DFT results

crystal	symmetry	system	theory	result	experiment
α-vanadium pentoxide	-	+3% shear, axes [001] and [010]	rSCAN	calculated bandgap energy 2.0 eV	unstrained V2O5 (orthorhombic layered (Pmmn)): optical gap = 2.38 eV (optical reflectance)
Lu2YAlO6	R-3	-	hybrid DFT (HSE06)	calculated bandgap energy 5.6 eV	-
YZrN2	P4/mmm	-	RPA@r2SCAN	enthalpy of formation -1.8 eV/atom	-
Ni2FeAl	Fm-3m	-	TM	enthalpy of formation -0.3 eV/atom	-